First-principles data

CsLiHgS2 (I-4m2); PBEsol (remark: doubtful); static dielectric constant: 13.5
trigonal SnMo₃S₇Se (P3m1); rVV10; calculated band gap: 0.00 eV
YFeAl2 (Cmcm); PBEsol; longitudinal speed of sound in a polycrystal: 5.467 km/s; transverse speed of sound in a polycrystal: 2.916 km/s; elastic Debye temperature: 374.2 K
MgNaAgSnS4 (I-4), +2.4% uniaxial strain along [001]; DD-RSH-CAM; calculated smallest direct gap: 3.361 eV
monoclinic SnZnSbP (Cc); optB88-vdW (remark: doubtful: it includes the strain energy of another functional's geometry); energy of mixing from ZnSnP2 and ZnSnSb2 in the I-42d structure: 22.77 meV/atom
orthorhombic Ta-Ru-Pt-Ni compound TaRuPtNi (Pmmm); HISS; calculated band gap: 0.00 eV
orthorhombic PbSbO₂Br (Cmcm); AM05; calculated band gap: 1.86 eV [expt.: PbSbO2Br (alloy, I4/mmm): band gap = 2.67 eV (UV/Vis diffuse reflectance)]
orthorhombic Zn-Ag-In-Al compound ZnAgIn₂Al₆ (Amm2); HSEsol; calculated band gap: 0.00 eV